First-principles data

* PbPdO2 [Imma], +1.5% uniaxial strain along [001]: DFT-r2SCAN (remark: doubtful: so small a gap may close between the k-points) calculated band gap 0.06 eV
* Zn3HgTe4 [No. 160]: r²SCAN+rVV10 calculated band gap 0.85 eV
* Mo2TiSe6 [P-3m1], on the lattice of Hf2TiSe6: optB88-vdW calculated band gap 0.00 eV
* Sb2SeTe2 [No. 160]: DFT (LDA) calculated band gap 0.18 eV [measured: Sb2SeTe2 (alloy, R-3m): band gap = 0.42 eV (98 K, FTIR)]